{"formula": "Pt2Al", "sg": "Pnma", "case": "+0.5% biaxial strain in the (100) plane", "xc": "DFT-r2SCAN", "volume [Å³/atom]": 14.7}
{"formula": "monoclinic NiGe2", "sg": "C2/m", "xc": "PET-OMat-S (machine-learned potential)", "lowest optical phonon at the zone centre (negative if imaginary) [cm⁻¹]": 106.6}
{"formula": "monoclinic Se", "sg": "P2_1", "xc": "HSE06+D3(BJ)", "mean electron effective mass [m_e]": 0.62}
{"formula": "tetragonal TiVNi2Si4", "sg": "I4/mmm", "xc": "MACE-MPA-0 (machine-learned potential)", "energy relative to the P4/mmm order with 33% unlike pairs [meV/atom]": -5.868}
{"formula": "hexagonal Hf3Pt2CoAl3", "sg": "P-62m", "xc": "SevenNet-l3i5 (machine-learned potential)", "shear modulus (Hill average) [GPa]": 18.52, "Young's modulus (Hill average) [GPa]": 53.38, "elastic constant C11 [GPa]": 180.2, "elastic constant C12 [GPa]": 138.5, "elastic constant C13 [GPa]": 146.6, "elastic constant C33 [GPa]": 150.5}
{"formula": "Ruddlesden-Popper Ca3Ti2O7", "case": "(001) plane strained biaxially by -0.75%", "xc": "PET-OMAD-S (machine-learned potential)", "energy relative to the unstrained cell [meV/atom]": 1.097, "mean in-plane stress, positive in tension [GPa]": -2.035}
{"formula": "tetragonal W2RuCo", "sg": "P4/mmm", "xc": "DFT-r2SCAN", "elastic constant C13 [GPa]": 224.8, "elastic constant C33 [GPa]": 479.5, "elastic constant C44 [GPa]": 167.5, "Poisson's ratio (Hill average)": 0.315}
{"formula": "NaCl-type ScP", "xc": "AM05", "formation energy [eV/atom]": -1.51, "experimental value": "formation enthalpy -343 kJ/mol (298 K, Knudsen effusion at 1767-2209 K)"}
{"formula": "orthorhombic PuGe", "sg": "Pnma", "case": "(100) plane strained biaxially by +1.5%", "xc": "rVV10", "computed band gap [eV]": 0.00}
{"formula": "trigonal MgP2O6", "sg": "P-31m", "case": "at the lattice parameters of MgAs2O6", "xc": "DFT-HSE06", "mean distance to the nearest neighbour [Å]": 1.813, "mean distance from the P site to its 6 nearest neighbours [Å]": 1.758}
{"formula": "triclinic Fe2Si8As3P5", "sg": "P1", "case": "ordering with P1 symmetry, 47% of pairs unlike", "xc": "PET-OMat-S (machine-learned potential)", "formation energy [eV/atom]": -0.20}
{"formula": "InGa3SbAs3", "sg": "P1", "xc": "vdW-DF-cx", "remark": "doubtful: it includes the strain energy of another functional's geometry", "formation energy [eV/atom]": -0.22}
{"formula": "orthorhombic TaCoNi2", "sg": "Amm2", "case": "(001) plane strained biaxially by +3%", "xc": "DFT-PBEsol", "density of states within about 0.2 eV of the Fermi level [states/eV per atom]": 0.466, "energy relative to the unstrained cell [meV/atom]": 27.80, "mean in-plane stress, positive in tension [GPa]": 12.09}
{"formula": "CrTa4NbC6", "sg": "P2/m", "xc": "DFT-r2SCAN", "density of states within about 0.4 eV of the Fermi level [states/eV per atom]": 0.299, "spin polarisation near the Fermi level [%]": 2.15, "shear modulus (Hill average) [GPa]": 212.2, "Young's modulus (Hill average) [GPa]": 517.3, "largest spin moment on one atom [μB]": 2.369, "Poisson's ratio (Hill average)": 0.219}
{"formula": "monoclinic Au8Zn2Ga", "sg": "C2/m", "xc": "PET-MAD-S 1.6 (machine-learned potential)", "bulk modulus [GPa]": 102}
{"formula": "monoclinic Zn2CdPb4STe6", "sg": "Cm", "xc": "SOGGA11-X", "computed band gap [eV]": 2.60}